First-principles data

PBEsol0 gives Sb2S3 (space group R-3m) a computed min. direct gap of 1.042 eV. In experiments on Sb2S3 (Pnma), the smallest direct gap is 1.72 eV (single crystal, direct, optical absorption).

HSE06@PBE predicts that dipotassium fluorophosphate (space group Pnma) (+2.4% uniaxial strain parallel to [100]) has a computed min. direct gap of 6.392 eV.

HSE06@PBE gives 4H-SiC (space group P63mc) (+1% biaxial strain in the (0001) plane) a computed min. direct gap of 4.414 eV. Experimentally, unstrained SiC (3C, F-43m) has a smallest direct gap of 6.0 eV (298 K).

rSCAN predicts that Ba2CdB6O12 (space group R-3) (+4.5% shear strain between [1-100] and [0001]) has a computed min. direct gap of 5.170 eV.

GW (G0W0@PBE) predicts that Ti2N2ClBr (space group Pmm2) has a computed min. direct gap of 1.483 eV.

HSE06@PBE gives body-centered tetragonal zinc monoxide (at a pressure of 3 GPa) a computed min. direct gap of 2.645 eV. Experimentally, ZnO (wurtzite, P63mc) at ambient pressure has a band gap of 3.35 eV (300 K, direct).

PBE0@PBE gives KYZr2O6 (space group Amm2) a computed min. direct gap of 6.829 eV.

DFT (PBEsol) gives ordered Mg0.5Zn0.5O (space group R-3m) (-2% uniaxial strain parallel to [0001]) a computed min. direct gap of 2.284 eV. Experiment gives Mg0.5Zn0.5O (alloy, P63mc) a band gap of 4.5 eV (film).

PBE0 gives Sn2Ge5Si5 (space group P3m1) (remark: doubtful: the step to a band edge, which was taken from another method's bands, may not hold here) a computed min. direct gap of 0.732 eV.

B3LYP gives half-Heusler ZrPtGe (space group F-43m) (lattice fixed to that of TiPtGe) a computed min. direct gap of 3.077 eV.

r2SCAN0+D4 gives barium diselenide (space group I4/mmm) a computed min. direct gap of 2.848 eV.

HSE06@PBE predicts that CaCd2ZnO4 (space group P3m1) has a computed min. direct gap of 1.799 eV.